BaNb₂O₆ (space group Pbam, orthorhombic) by HSE06 hybrid DFT => calculated widest gap near the Fermi level 4.133 eV, calculated gap between filled and empty levels 4.133 eV; vs measured: BaNb2O6 (C2221): band gap = 3.84 eV (powder, diffuse reflectance)
ordered Sn₀.₈Ge₀.₂SSe, 2D slab by HSEsol => calculated widest gap near the Fermi level 1.358 eV, calculated gap between filled and empty levels 1.358 eV
GaAl₅P₄As₂ (space group P3m1, trigonal) by DFT-LDA => calculated widest gap near the Fermi level 1.137 eV, calculated gap between filled and empty levels 1.137 eV
2H-BaNiO3 (space group P63/mmc), Br substituting for O, 5.56% Br by DD-r2SCANH => calculated widest gap near the Fermi level 1.362 eV, calculated gap between filled and empty levels 0.945 eV, net spin moment of the cell 1 μB, largest spin moment on one atom 0.630 μB
Ga3Al4P2As5 (space group R3m), neutral As-on-Ga antisite (site 3 of 3), 56-atom cell by HSE06 hybrid DFT => calculated widest gap near the Fermi level 0.375 eV, calculated gap between filled and empty levels 0.375 eV
BiNbO4 (space group P-1), Hf substituting for Nb (site 2 of 2), 1 in 4 by DD-r2SCANH => calculated widest gap near the Fermi level 2.548 eV, calculated gap between filled and empty levels 1.149 eV, net spin moment of the cell 1 μB, largest spin moment on one atom 0.207 μB; vs measured: BiNbO4 (P-1): optical gap = 3.36 eV (at an unstated temperature, by diffuse reflectance, on a polycrystal)
SiSSe (space group C2/m, monoclinic), boron incorporated on the silicon sublattice, 1/12 substitution by DD-r2SCANH => calculated widest gap near the Fermi level 2.683 eV, net spin moment of the cell 1 μB, largest spin moment on one atom 0.172 μB
In3Ga5P8 (space group Cm), Si substituting for Ga (site 2 of 5), 1 in 15 by HSE06 hybrid DFT (remark: doubtful) => calculated widest gap near the Fermi level 1.165 eV, net spin moment of the cell 0.500 μB, largest spin moment on one atom 0.031 μB
Cd₃Zn₄Te₇ (space group P1, triclinic) by HSE06 hybrid DFT => calculated widest gap near the Fermi level 1.819 eV, calculated gap between filled and empty levels 1.819 eV
Mg2SiO4 (space group P-3m1), Be substituting for Si, 1 in 6 by PBEsol+U => calculated widest gap near the Fermi level 4.529 eV, calculated gap between filled and empty levels 0.000 eV; vs measured: undoped Mg2SiO4 (forsterite, olivine, Pnma): band gap = 8.8 eV (approximate)
In₂AlP₂As (space group P3m1, trigonal), cadmium incorporated on the indium sublattice (site 1 of 4), 1/16 substitution by optB88-vdW (remark: doubtful) => calculated widest gap near the Fermi level 0.329 eV
Ga₃Al₃PAs₅ (space group Pmm2, orthorhombic), neutral gallium antisite on the arsenic site (next to 4 Al), 24-atom supercell by DFT-LDA => calculated widest gap near the Fermi level 0.229 eV, calculated gap between filled and empty levels 0.000 eV